First-principles data

formula & symmetry & system & method & Weiss temperature θ from exchange constants fitted to HSE06 spin-configuration energies [K] & experiment \\
\hline
MgFeCrO$_{4}$ & Imma, No. 74 & transition: either & HSE06 fit to orders & -126 & - \\
spinel HgCr$_{2}$O$_{4}$ & - & transition: Curie & HSE06 fit to orders & 18 & Curie-Weiss temperature -32 K (on a polycrystal) \\